{"compound": "MnP-type NiSi", "space_group": "Pnma, no. 62", "lab value": "formation enthalpy = -86.3 kJ/mol", "method": "MACE-MPA-0 (machine-learned potential)", "heat of formation [eV/atom]": -0.51}
{"compound": "rhombohedral PtMn₃Nb₂", "space_group": "R3̄m, no. 166", "system": "substitutional silver impurity at the platinum site, 1 out of 4", "method": "r2SCAN+rVV10", "density of states within about 0.4 eV of the Fermi energy [states/eV per atom]": 0.951}
{"compound": "monoclinic FeCaO₂Cl", "space_group": "C2/m, no. 12", "lab value": "volume = 16.21 Å³/atom (diffraction)", "method": "SevenNet-0 (machine-learned potential)", "remark": "not the ground state", "mean atomic volume [Å³/atom]": 17.0}
{"compound": "tetragonal W₅Ta₃(1 1 0)", "space_group": "P4/mmm, no. 123", "system": "9.0 Å thick film", "method": "DFT (PBEsol)", "remark": "doubtful", "density of states within about 0.2 eV of the Fermi energy [states/eV per atom]": 0.714}